How well do first-principles methods describe hollandite KRu4O8?

### Lattice constant a
| source | value | notes |
|---|---|---|
| PBE | 9.94 Å | calculated |
| expt. | 9.885 Å | diffraction |

### Lattice constant c
| source | value | notes |
|---|---|---|
| PBE | 3.165 Å | calculated |
| expt. | 3.127 Å | diffraction |

### Volume
| source | value | notes |
|---|---|---|
| PET-OMat-S (machine-learned potential) | 12.19 Å³/atom | calculated |
| PBE | 12.03 Å³/atom | calculated |
| r2SCAN | 11.82 Å³/atom | calculated |
| expt. | 11.75 Å³/atom | diffraction |